Calculations on In$_{5}$AlAs$_{6}$ (R3) with r²SCAN yield a volume of 27.4 Å³/atom.
With PET-OMat-S (machine-learned potential), we obtain for MoCo (P4/mmm) (-1% biaxial strain in the (001) plane) a volume of 12.8 Å³/atom.
Calculations on ZrSn$_{2}$S$_{6}$ (C2/m) with LDA yield a volume of 21.5 Å³/atom.
With PET-MAD-S 1.6 (machine-learned potential), we obtain for IrSn (Cmcm) a volume of 19.4 Å³/atom. When IrSn (P63/mmc) is measured, the volume is 19.05 Å³/atom (diffraction).
With r²SCAN, we obtain for Ga2Te5 (I4/m) a volume of 32.7 Å³/atom.
Calculations on MgYAu$_{2}$ (Fm-3m) with PET-MAD-S 1.6 (machine-learned potential) yield a volume of 20.9 Å³/atom.
Calculations on SbAlB$_{2}$P$_{4}$ (Pm) with GGA-PBEsol yield a volume of 16.3 Å³/atom.
With r2SCAN+D3(BJ), we obtain for InAlTe$_{3}$ (Cmc2$_{1}$) a volume of 32.4 Å³/atom.
Calculations on K$_{2}$AgOI (P4/mmm) with GGA-PBEsol yield a volume of 25.8 Å³/atom.
Calculations on B2 VFe with PET-OMat-S (machine-learned potential) yield a volume of 11.9 Å³/atom. As measured, it has a volume of 12.32 Å³/atom (diffraction).
Calculations on Be$_{2}$Cd$_{3}$STe$_{4}$ (Imm2) with GGA-PBEsol yield a volume of 26.6 Å³/atom.
Calculations on NbMo$_{2}$Cu (Ama2) with PET-OMAD-S (machine-learned potential) yield a volume of 14.9 Å³/atom.
With r²SCAN, we obtain for CoPt$_{8}$ (I4/mmm) (+1.5% biaxial strain in the (001) plane) a volume of 15.1 Å³/atom.
With PET-OMat-S+D3(BJ) (machine-learned potential), we obtain for Li$_{3}$BrI$_{2}$ (Imm2) a volume of 28.3 Å³/atom.
Calculations on LiBa$_{4}$B$_{3}$N$_{6}$ (Im-3m) with PET-OMat-S+D3(BJ) (machine-learned potential) yield a volume of 17.3 Å³/atom.
With GGA-PBEsol, we obtain for Ti$_{3}$S (R-3c) a volume of 16.6 Å³/atom.
With HSE, we obtain for Al3BP3Sb (P3m1) (at 2 GPa) a volume of 19.7 Å³/atom.
With GGA-PBEsol, we obtain for LaMoN$_{3}$ (Ama2) a volume of 15.9 Å³/atom.
Calculations on CdHfN2 (I41/amd) with WC yield a volume of 12.6 Å³/atom.
Calculations on Ta2MoN3 (P-62c) with HSE yield a volume of 11.1 Å³/atom.
With LDA, we obtain for RbScTe2 (R3m) a volume of 31.9 Å³/atom.
With PBE0-1/3+SOC, we obtain for Pt2Ge2TeS (P21) (at 5 GPa) a volume of 18.0 Å³/atom.
With PET-MAD-S 1.6 (machine-learned potential), we obtain for monoclinic Cu2GeS3 (Cc) (+1.6% uniaxial strain along [001]) a volume of 18.4 Å³/atom.
With WC, we obtain for K$_{2}$MgGeTe$_{4}$ (I-42m) a volume of 31.8 Å³/atom.